| Compound | Symmetry | Case | Functional | Remark | Result | experiment |
|---|---|---|---|---|---|---|
| NaCl-type ScS | - | Li$_{\mathrm{Sc}}$ center, x_Li = 12.5% | r2SCAN | - | D(E) averaged from about 0.4 eV below to about 0.4 eV above E$_{F}$ 0.452 states/eV per atom | - |
| GaCrMgS$_{4}$ | Imma | As$_{\mathrm{S}}$ center (next to 1 Cr, 2 Ga and 1 Mg), 1 out of 16 | N12 | doubtful: the moment doesn't fit the electron count, so bands are partly filled on this k-mesh | computed gap between the highest occupied and lowest unoccupied levels 0.000 eV | - |
| Sc3C2 | P-3m1 | neutral Sc vacancy (3-fold site), 35-atom cell | PBEsol | - | D(E) averaged from about 0.4 eV below to about 0.4 eV above E$_{F}$ 0.495 states/eV per atom | - |
| MnC2N2S2 | P-1 | neutral S vacancy, 28-atom cell | rev-vdW-DF2 | - | computed largest eigenvalue gap in the neighborhood of the Fermi level 0.876 eV; computed gap between the highest occupied and lowest unoccupied levels 0.876 eV | undoped MnC2N2S2 (C2/m): band gap = 4.2 eV (powder, diffuse reflectance) |
| In$_{2}$ScLu$_{5}$O | I4mm | - | MACE-MPA-0 (machine-learned potential) | - | isotropic aggregate V$_{S}$ 1.968 km/s; θ$_{D}$ from elastic constants 228.3 K | - |
| TaLaBa$_{2}$O$_{6}$ | R-3 | Lu$_{\mathrm{Ba}}$ center, 1 out of 8 | HSE06 | - | computed largest eigenvalue gap in the neighborhood of the Fermi level 5.108 eV; computed gap between the highest occupied and lowest unoccupied levels 0.000 eV | - |
| GaPt$_{2}$Si | P2$_{1}$/m | (0 0 1) slab, 6.2 Å thick film | PBEsol | - | E$_{surf}$ 1.4 J m-2 | - |
| La3CdAlS7 | P63 | neutral Cd interstitial, 24-atom cell | PBE0-1/3 | doubtful | computed largest eigenvalue gap in the neighborhood of the Fermi level 2.189 eV | - |
| Ge$_{5}$S$_{2}$SeTe$_{2}$ | Cm | (0 1 0) slab, 7.9 Å thick film | r2SCAN | - | conduction band minimum below the vacuum level 4.3 eV | - |
| Ti2VO6 | P42/mnm | neutral V vacancy, 36-atom cell | r2SCAN0 | doubtful | M$_{tot}$ per cell 1 Bohr magnetons | - |
| MgCaLi$_{2}$Cl$_{6}$ | R3 | Zn$_{\mathrm{Mg}}$ center, 1 out of 4 | PBEsol+D3(BJ) | doubtful: it includes the strain energy of another functional's geometry | ΔE$_{sub}$ 2.6 eV | - |
| NbTa$_{2}$VC$_{4}$ | R-3m | (11-20) slab, 7.7 Å thick film | r2SCAN | - | mean distance to the closest neighbouring atom 2.093 Å; vertical distance between the film's topmost and bottommost nuclei 6.333 Å; shortest nearest-neighbor distance 1.934 Å | - |
| Ag2HgSiS4 | I-42m | - | LDA | - | formation enthalpy -0.4 eV/atom | - |
| Rh$_{4}$Sc$_{5}$La | P4/mmm | V$_{\mathrm{Rh}}^{×}$ center (site 1 of 2), relative to the pure elements, supercell of 40 atoms | r2SCAN | - | formation enthalpy 2.6 eV | - |
| CuPd$_{2}$ | I4/mmm | (0 0 1) slab, 11.0 Å thick film | HISS | doubtful | work function φ 5.1 eV | - |
| Ni$_{3}$PdFe | P-1 | (1 0 0) slab, 8.2 Å thick film | HSE12s | doubtful: it includes the strain energy of another functional's geometry | E$_{surf}$ 1.4 J m-2 | - |
| RhMg$_{2}$ | P-62m | In$_{\mathrm{Mg}}$ center (12-fold site), 1 out of 18 | r2SCAN+SOC | - | D(E) averaged from about 0.4 eV below to about 0.4 eV above E$_{F}$ 0.336 states/eV per atom | - |
| zircon-type VLuO$_{4}$ | - | Ga$_{\mathrm{V}}$ center, 1 out of 6 | MS0 | - | M$_{tot}$ per cell 2 Bohr magnetons; largest local magnetic moment (spin contribution) 0.369 Bohr magnetons | - |
| Ba2TaNbO6 | Fm-3m | - | r2SCAN | - | volume 14 A^3/atom | - |
| Rh$_{2}$MoW | I4/mmm | Mo$_{\mathrm{W}}^{×}$ center, 32-atom simulation cell | PBEsol | - | D(E) averaged from about 0.4 eV below to about 0.4 eV above E$_{F}$ 0.607 states/eV per atom | - |
| CrTiN$_{2}$ | P-3m1 | - | PBEsol | not the ground state | D(E) averaged from about 0.4 eV below to about 0.4 eV above E$_{F}$ 0.628 states/eV per atom; spin polarisation in the vicinity of the Fermi level 35.46 %; largest local magnetic moment (spin contribution) 2.063 Bohr magnetons | - |
| AlPd$_{2}$ | I4/mmm | (1 0 0) slab, 13.2 Å thick film | PBEsol | doubtful | D(E) averaged from about 0.2 eV below to about 0.2 eV above E$_{F}$ 0.398 states/eV per atom | - |
| IrNb | P4/mmm | W$_{\mathrm{Ir}}$ center, 1 out of 16 | r2SCAN | - | a 2.873 Å; c-axis length 3.870 Å; mean dopant–neighbour distance over the 12 closest atoms 2.885 Å; change in average atomic volume 0.806 % | - |
| InZn$_{2}$La | Pmma | Cd$_{\mathrm{In}}$ center, 1 out of 8 | r2SCAN | - | D(E) averaged from about 0.4 eV below to about 0.4 eV above E$_{F}$ 0.411 states/eV per atom | - |